Calculated properties

At the PBE level, Pb2SbTaO6 in Amm2 shows a theoretical density of 7.191 g cm⁻³, an average nearest-neighbour interatomic distance of 2.012 Å, a lattice constant a of 8.027 Å, a b-axis lattice constant of 6.214 Å, a length of lattice vector c of 7.529 Å and an average Sb-site bond length (6 nearest neighbors) of 2.430 Å.
At the PBEsol level, NbCo2 in Fd-3m shows a density of states N(E) averaged over approximately EF ± 0.2 eV of 1.563 states/eV per atom.
According to PBEsol, RbAg3BrICl2 in P4/mmm has a VRH shear modulus G of 9.50 GPa, a Hill Young's modulus EH of 25.94 GPa, an elastic modulus C11 of 80.06 GPa, an elastic modulus C12 of 32.46 GPa and an elastic modulus C13 of 12.85 GPa.
According to PW91, zinc-blende silver(I) bromide (remark: doubtful: it includes the strain energy of another functional's geometry) has an energy relative to the rock-salt phase of -33.40 meV per atom.
At the PBEsol level, tetragonal rutile vanadium dioxide (remark: doubtful) shows a theoretical density of 4.804 g cm⁻³, an average nearest-neighbour interatomic distance of 1.897 Å, a lattice constant a of 4.571 Å, a length of lattice vector c of 2.745 Å and an average V-site bond length (6 nearest neighbors) of 1.905 Å. Experiment gives it a density of 4.65 g/cm³ (C4 (rutile type)) and a = 4.53, c = 2.869 Å (VO2 (R), rutile, polycrystal).
At the PBEsol level, B20 manganese monosilicide in P2_13 (-0.5% biaxial strain in the (001) plane) shows a net spin moment of 0.5 μB per atom. As measured, unstrained MnSi (cubic B20, P213) has a saturation moment per atom of 0.2 μB (single crystal, SQUID magnetometry).
According to LDA, La3Mn3Al2C2 in P-4m2 (at 8 GPa) has a net spin moment of 0.6 μB per atom.
At the MACE-MPA-0 (machine-learned potential) level, SrPt3O6 in Cmmm shows a wavenumber of the lowest-lying optical phonon at the Brillouin zone centre (negative if imaginary) of 92.69 cm-1.
According to GW (G0W0@PBE), ordered Si0.5Ge0.5 in Cm has a computed direct band gap of 1.471 eV.
According to rev-vdW-DF2, lithium indium oxide in P4/mmm (at 5 GPa) has a volume change of -3.358 %.
According to PBEsol, ordered Sn0.4Ge0.6Te in C2/m has a cell volume per atom of 28 Å³ per atom.
According to PET-OMat-S (machine-learned potential), CoNiSi4 in P4/mmm (-2% uniaxial strain along [001]) has a strain energy per atom of 1.496 meV per atom and an applied uniaxial stress (σ > 0 for tension) of -1.952 GPa.
According to PBEsol, IrCoAl2 in Fm-3m has a lattice constant a of 5.848 Å, a theoretical density of 10.13 g cm⁻³ and an average nearest-neighbour interatomic distance of 2.532 Å.
According to PBE, FeNi5O6 in C2/m (+2% biaxial strain in the (001) plane, other dimensions held) (remark: not the ground state; doubtful) has a density of states N(E) averaged over approximately EF ± 0.4 eV of 0.571 states/eV per atom, a spin polarisation in the vicinity of the Fermi level of -55.51 % and a strain energy per atom of 8.790 meV per atom.
According to revPBE, BaBe3O4 in P-62c has a computed band gap of 4.5 eV.
At the r²SCAN+D3(BJ) level, trigonal selenium in P3_121 (+3% biaxial strain in the (0001) plane, other dimensions held) shows a wavenumber of the lowest-lying optical phonon at the Brillouin zone centre (negative if imaginary) of 94.94 cm-1.
At the PBE+D3(BJ) level, NbS2 in P-3m1 shows a cell volume per atom of 18 Å³ per atom.
According to revPBE, NbZr2Mo3N6 in P3m1 (remark: doubtful) has a largest on-site spin moment of 0.526 μB.
According to PBEsol, CoCu2In in P4mm has a cell volume per atom of 13 Å³ per atom.
According to PBE, tetragonal double perovskite Sr2GaSbO6 has a cell volume per atom of 13 Å³ per atom.
According to PBE+U, YFeGe2O7 in C2/m has a net spin moment of 0.0 μB per atom.
According to PBE, Mn3GaN in Pm-3m (+0.5% biaxial strain in the (001) plane) has a cell volume per atom of 11 Å³ per atom. In the lab, unstrained Mn3GaN (Pm-3m) shows a volume of 11.85 Å³/atom (diffraction).
According to r²SCAN+rVV10, La2ScAlO6 in C2/m has a direction-averaged hole mass mh (harmonic mean) of 1.450 m_0.
At the HSE06@PBE level, Tl3AsSe3 in R3m (+2% biaxial strain in the (10-10) plane, other dimensions held) shows a computed direct band gap of 1.617 eV. Experimentally, unstrained Tl3AsSe3 (R3m) has a band gap of 1.3 eV.
According to HSE06, ordered SnZr0.5Ti0.5O3 in P4/mmm (at 12 GPa) has a computed direct band gap of 2.078 eV.
According to CHGNet 0.3.0 (machine-learned potential), Pd in Fm-3m has a VRH shear modulus G of 30.65 GPa, a Hill Young's modulus EH of 86.48 GPa, an elastic modulus C11 of 183.1 GPa, an elastic modulus C12 of 150.3 GPa, an elastic modulus C44 of 46.64 GPa and a Poisson's ratio (Voigt–Reuss–Hill average) of 0.411. Experiment gives Pd (Fm-3m) a shear modulus of 43 GPa (polycrystal), a Young's modulus of 113 GPa (polycrystal, 291 K, cast, static or longitudinal vibrations), a C11 of 234.1 GPa (0 K, low-temperature limit), a C12 of 176.1 GPa (fcc, 0 K), a C44 of 71.7 GPa (single crystal) and a Poisson's ratio of 0.39 (polycrystal, 295 K).
According to PBE, CoAl3 in P4/mmm (+2.4% uniaxial strain along [100]) has a length of lattice vector c of 7.413 Å, a theoretical density of 4.049 g cm⁻³, an average nearest-neighbour interatomic distance of 2.547 Å, a shortest Co nearest-neighbour distance of 2.481 Å, a longest Co bond length in the first coordination shell of 2.820 Å and a mean lateral strain ε_lat of -0.632 %.
According to PBEsol, InAlAsSb in Pmm2 (+3.6% uniaxial strain along [001], other dimensions held) has a wavenumber of the lowest-lying optical phonon at the Brillouin zone centre (negative if imaginary) of 57.43 cm-1.
At the optB88-vdW level, ordered W0.5Mo0.5O3 in P4/mmm (at 7.5 GPa) (remark: doubtful) shows a density of states N(E) averaged over approximately EF ± 0.2 eV of 0.090 states/eV per atom.
According to HSEsol, ordered Na0.5Li0.5Se in P6_3/mmc (on the lattice of NaLiS2) has a computed direct band gap of 1.550 eV.
At the PBE+U level, K2CoAlF7 in Imma shows a largest on-site spin moment of 2.810 μB.
According to LDA, BeCd2MgSe4 in Pmm2 has a direction-averaged hole mass mh (harmonic mean) of 0.271 m_0.